Crystal, Symmetry, System, Functional, Remark, Result, measured
VWGe4, C2/m, -, SCAN, -, "near-Fermi-level density of states (DOS, window half-width ≈ 0.2 eV) 0.369 states/eV per atom", -
Hf3Pd2Sn3, P-62m, -, HSE03, -, "near-Fermi-level density of states (DOS, window half-width ≈ 0.2 eV) 0.419 states/eV per atom", -
KSnS2, R-3m, -, DFT (LDA), -, "near-Fermi-level density of states (DOS, window half-width ≈ 0.2 eV) 0.779 states/eV per atom; average v_F 2.318 10⁵ m/s; Voigt–Reuss–Hill shear modulus 18.65 GPa; isotropic Young's modulus in the Voigt–Reuss–Hill (VRH) scheme 49.03 GPa; C11 63.46 GPa; C12 29.65 GPa", -
AuIn4, I4_1/a, using the AuSn4 cell parameters, SCAN+rVV10, -, "near-Fermi-level density of states (DOS, window half-width ≈ 0.2 eV) 0.408 states/eV per atom", -
CaLa2Ni4Ga2, C2/m, -, DFT (PBEsol), -, "near-Fermi-level density of states (DOS, window half-width ≈ 0.2 eV) 0.623 states/eV per atom", -
Au5Cu3, I4mm, -, AM05, -, "near-Fermi-level density of states (DOS, window half-width ≈ 0.2 eV) 0.264 states/eV per atom", -
ω-Ti, -, -, HSE12s, "doubtful: the average over energy may be far from the value at the Fermi level itself, and can even change the other way", "near-Fermi-level density of states (DOS, window half-width ≈ 0.2 eV) 0.491 states/eV per atom", -
AgZn5, Cmmm, -, DFT (PBEsol), -, "near-Fermi-level density of states (DOS, window half-width ≈ 0.2 eV) 0.286 states/eV per atom", -
Ag6ZnGa, P4/mmm, -, vdW-DF3-opt2, -, "near-Fermi-level density of states (DOS, window half-width ≈ 0.2 eV) 0.324 states/eV per atom", -
Nd2CuO4, I4/mmm, under an applied pressure of 1.5 GPa, r²SCAN-L, -, "near-Fermi-level density of states (DOS, window half-width ≈ 0.2 eV) 1.230 states/eV per atom; spin polarization around the Fermi energy 93.41 %; largest atomic spin magnetic moment 2.732 μB", "Nd2CuO4 (I4/mmm): ordered moment 1.3 μB (for Nd, roughly, at 0.4 K, by neutron scattering, on a single crystal)"
PaAsTe, P4/nmm, -, r²SCAN-L, -, "near-Fermi-level density of states (DOS, window half-width ≈ 0.2 eV) 1.270 states/eV per atom", -
NbSnPtTe6, R3, -, DFT (LDA), doubtful, "near-Fermi-level density of states (DOS, window half-width ≈ 0.2 eV) 0.503 states/eV per atom", -
RuFe2ZnC, P4/mmm, -, LDA+SOC, -, "near-Fermi-level density of states (DOS, window half-width ≈ 0.2 eV) 0.847 states/eV per atom; largest atomic spin magnetic moment 1.636 μB; largest orbital moment magnitude on any atom 0.048 μB", -
Mo2NbTe6, C2/m, -, TM, -, "near-Fermi-level density of states (DOS, window half-width ≈ 0.2 eV) 0.267 states/eV per atom", -
HfN, P6_3/mmc, uniaxial strain ∥ [0001]: -2.25%, MS-PBEl, -, "near-Fermi-level density of states (DOS, window half-width ≈ 0.2 eV) 0.229 states/eV per atom; E_strain 10.32 meV per atom; applied uniaxial stress (σ > 0 for tension) -12.64 GPa", -
PtCu6In, P-6m2, under an applied pressure of 10 GPa, DFT (r2SCAN), -, "near-Fermi-level density of states (DOS, window half-width ≈ 0.2 eV) 0.318 states/eV per atom", -
VHg, P21/m, -, DFT (PBEsol), doubtful, "near-Fermi-level density of states (DOS, window half-width ≈ 0.2 eV) 1.038 states/eV per atom", -
W2Pt3, I4/mmm, -, optB88-vdW, -, "near-Fermi-level density of states (DOS, window half-width ≈ 0.2 eV) 0.821 states/eV per atom", -
W3Pd2, I4/mmm, "+3% biaxial strain in the (110) plane, other dimensions held", TM, -, "near-Fermi-level density of states (DOS, window half-width ≈ 0.2 eV) 0.781 states/eV per atom", -
Y2AuPd3, P4mm, uniaxial strain ∥ [100]: +1.5%, DFT (LDA), doubtful, "near-Fermi-level density of states (DOS, window half-width ≈ 0.2 eV) 0.432 states/eV per atom", -
AuPTe, Cm, -, M06-SX, -, "near-Fermi-level density of states (DOS, window half-width ≈ 0.2 eV) 0.185 states/eV per atom; average v_F 8.213 10⁵ m/s", -
VTiAs2, Pmc21, on the lattice of VCrAs2, optB86b-vdW, -, "near-Fermi-level density of states (DOS, window half-width ≈ 0.2 eV) 0.723 states/eV per atom", -
Ta3Pt, Cmmm, under an applied pressure of 8 GPa, r²SCAN+rVV10, -, "near-Fermi-level density of states (DOS, window half-width ≈ 0.2 eV) 0.892 states/eV per atom; average v_F 4.207 10⁵ m/s", -
Nb6Cr2Sn, Imm2, biaxially strained by +1.5% in the (001) plane, MS2, -, "near-Fermi-level density of states (DOS, window half-width ≈ 0.2 eV) 1.012 states/eV per atom", -